Within DFT-r2SCAN, a freestanding sheet of nickel selenide (R3̄m, #166) (4 layers) is found to have a computed band gap of 0.00 eV.
Within DFT-HSE06, a film, in (001) orientation, of Cr₂TeO₆ (about 9 Å thick, with S for the outermost O) is found to have a computed band gap of 0.27 eV.
Within GFN1-xTB (tight binding), Si₂Ge (P4₃2₁2, #96) is found to have a computed band gap of 0.79 eV.
the Ga₂InZnBa (010) surface (Imm2, #44) (11.3 Å film) was studied in DFT-HSE06, where its computed band gap equals 0.00 eV.
Within HSE06+D3, Hf₂TeSeH₂I₂ (Pm, #6) is found to have a computed band gap of 2.15 eV.
NbScP (Pnma, #62) was studied in optPBE-vdW, where its computed band gap equals 0.00 eV.
the Mo₄BSi (101) surface (P4/mcc, #124) (3.7 Å film) was studied in DFT-HSE06, where its computed band gap equals 0.00 eV.
Within DFT-HSE06, the ordered HgSe₀.₆Te₀.₄ (010) surface (Imm2, #44) (11.1 Å film) is found to have a computed band gap of 0.87 eV.
Ni2Pd4AgBi (P4/mmm) was studied in DFT-HSE06, where its computed band gap equals 0.00 eV.
Within DFT-HSE06, the Co₂Sb₃ (112̄0) surface (R3̄c, #167) (9.6 Å film) is found to have a computed band gap of 0.00 eV.
the Sn₂Pd₄Ca (101) surface (I4/mcm, #140) (14.5 Å film) was studied in optPBE-vdW, where its computed band gap equals 0.00 eV.
Within DD-RSH-CAM, chalcopyrite CuBS₂ is found to have a computed band gap of 3.09 eV. As measured, it has an optical gap of 3.61 eV (at an unstated temperature, by diffuse reflectance, on a powder).
A film, in (001) orientation, of PtFe₂ (about 11 Å thick, with Ni for the outermost Fe) was studied in DFT-HSE06, where its computed band gap equals 0.00 eV.
The (001) surface of TiNb4C4 (I4/m) (8.9 Å film) was studied in HSE12s, where its computed band gap equals 0.00 eV.
The (001) surface of MgSn2 (C2/m) (8.6 Å film) was studied in MS0, where its computed band gap equals 0.00 eV.
The (110) surface of ZrCuGaSe3 (Cmcm) (10.8 Å film) was studied in HSE12s, where its computed band gap equals 1.36 eV.